Computed values

Crystal, Space group, System, expt., Theory, Remark, Result
HgTi2C, #166, -, -, DFT-r2SCAN, -, density of states within about 0.2 eV of the Fermi level 0.457 states/eV per atom; mean Fermi velocity 3.748 10⁵ m/s
Ti5V2, I4/mmm, -, -, DFT-r2SCAN, -, density of states within about 0.2 eV of the Fermi level 1.589 states/eV per atom
HfRu3C, #221, "(110)-plane biaxial strain: +1.6%, cell clamped out of plane", -, DFT-PBEsol, -, "density of states within about 0.2 eV of the Fermi level 0.298 states/eV per atom; energy relative to the unstrained cell 13.79 meV/atom; mean in-plane stress, positive in tension 10.31 GPa"
MgNi2, #227, -, -, DFT-PBEsol, -, density of states within about 0.2 eV of the Fermi level 0.956 states/eV per atom; shear modulus (Hill average) 72.85 GPa; Young's modulus (Hill average) 186.5 GPa; elastic constant C11 217.7 GPa; elastic constant C12 102.9 GPa; elastic constant C44 85.43 GPa
Cu3AsS2Se2, #42, +0.8% (100) biaxial strain, -, DFT (LDA), -, density of states within about 0.2 eV of the Fermi level 0.281 states/eV per atom
MnTe, P4/nmm, on the lattice of CoTe, "unstrained MnTe (NiAs type, P63/mmc): ordered moment = 5 μB (for Mn)", DFT (LDA), -, density of states within about 0.2 eV of the Fermi level 0.759 states/eV per atom; mean Fermi velocity 2.698 10⁵ m/s; spin polarisation near the Fermi level 34.18 %; largest spin moment on one atom 1.640 μB
α-nickel(II) sulfide, -, -2.25% (0001) biaxial strain, -, DFT-PBEsol, -, "density of states within about 0.2 eV of the Fermi level 0.613 states/eV per atom; energy relative to the unstrained cell 10.22 meV/atom; mean in-plane stress, positive in tension -5.571 GPa"
HgPd2Ag, Fm-3m, -, -, DFT-r2SCAN, -, density of states within about 0.2 eV of the Fermi level 0.256 states/eV per atom; mean Fermi velocity 8.357 10⁵ m/s
HfTaSi3C5, #8, at the lattice parameters of TaTiSi3C5, -, EV93, -, density of states within about 0.2 eV of the Fermi level 0.194 states/eV per atom
Sc2Pt3Pd3, #47, -, -, LAK, -, density of states within about 0.2 eV of the Fermi level 0.741 states/eV per atom
Mg3Y4Ag, #123, at the lattice parameters of Mg3La4Ag, -, AM05, -, density of states within about 0.2 eV of the Fermi level 1.223 states/eV per atom
ReAu3Cu, #15, -, -, DFT-HSE06, -, density of states within about 0.2 eV of the Fermi level 0.272 states/eV per atom; spin polarisation near the Fermi level 15.49 %; largest spin moment on one atom 2.353 μB
NaPrRuH6, #216, -, -, SCAN+rVV10, -, density of states within about 0.2 eV of the Fermi level 0.906 states/eV per atom; spin polarisation near the Fermi level 100 %; largest spin moment on one atom 1.930 μB
Fe2PtAl3, #123, -, -, vdW-DF2, -, density of states within about 0.2 eV of the Fermi level 0.817 states/eV per atom; largest spin moment on one atom 0.000 μB
Ag2SrO2, #164, at the lattice parameters of Na2SrO2, -, DFT (LDA), -, density of states within about 0.2 eV of the Fermi level 0.338 states/eV per atom
NbPt3, Pm-3m, +1.5% uniaxial strain along [001], -, AM05, -, density of states within about 0.2 eV of the Fermi level 1.391 states/eV per atom; mean Fermi velocity 2.449 10⁵ m/s
Pb2FeTaO6 (lead iron tantalate), #123, -, "Pb2FeTaO6 (alloy, R3m): ordered moment = 3.08 μB (for Fe, 10 K, neutron powder diffraction)", DFT-r2SCAN, not the ground state, density of states within about 0.2 eV of the Fermi level 0.112 states/eV per atom; spin polarisation near the Fermi level -64.21 %; largest spin moment on one atom 4.078 μB
CePt2Zn3, #191, -, -, TASK, -, density of states within about 0.2 eV of the Fermi level 1.044 states/eV per atom; spin polarisation near the Fermi level 60.76 %; largest spin moment on one atom 0.775 μB
RhNi6Cu, #123, -, -, optPBE-vdW, -, density of states within about 0.2 eV of the Fermi level 1.321 states/eV per atom; spin polarisation near the Fermi level -47.58 %; largest spin moment on one atom 0.703 μB
TiMoRu2, P4/mmm, "+1.6% biaxial strain in the (100) plane, other dimensions held", -, TPSS, "doubtful: the average over energy may be far from the value at the Fermi level itself, and can even change the other way", density of states within about 0.2 eV of the Fermi level 0.775 states/eV per atom
Pt6GaGe, #121, -, -, r²SCAN+SOC, -, density of states within about 0.2 eV of the Fermi level 0.545 states/eV per atom
Sc2YS, #166, -, -, WC, -, density of states within about 0.2 eV of the Fermi level 1.357 states/eV per atom; mean Fermi velocity 1.644 10⁵ m/s
PtNiCu2Al6, #156, -, -, WC, -, density of states within about 0.2 eV of the Fermi level 0.188 states/eV per atom
rock-salt yttrium monoselenide, #225, uniaxial strain ε = +0.8% along [001], -, DFT-HSE06, -, "density of states within about 0.2 eV of the Fermi level 0.451 states/eV per atom; mean Fermi velocity 9.297 10⁵ m/s; energy relative to the unstrained cell 0.850 meV/atom; uniaxial stress, positive in tension 1.480 GPa"